DFT results

compound; symmetry; case; theory; result; measured
3R-CuYO₂; -; +2.25% shear deformation between [0001] and [11̄00]; PBEsol; "mean nearest-neighbour distance 1.922 Å; shortest Y nearest-neighbour distance 2.268 Å; longest Y bond length in the first coordination shell 2.268 Å"; -
monoclinic Li₂CS₃; C2/m; -; PBE+D4; calculated electronic band gap 0.6 eV; -
LaTaO4; P2/c; -; PBE; cell volume per atom 14 Å3/atom; LaTaO4 (Cmc21): volume = 13.70 Å³/atom (diffraction)
orthorhombic RbLiTa₂O₆; Pmm2; +1% axial strain in the [100] direction; SCAN; average electron effective mass 0.50 m₀; -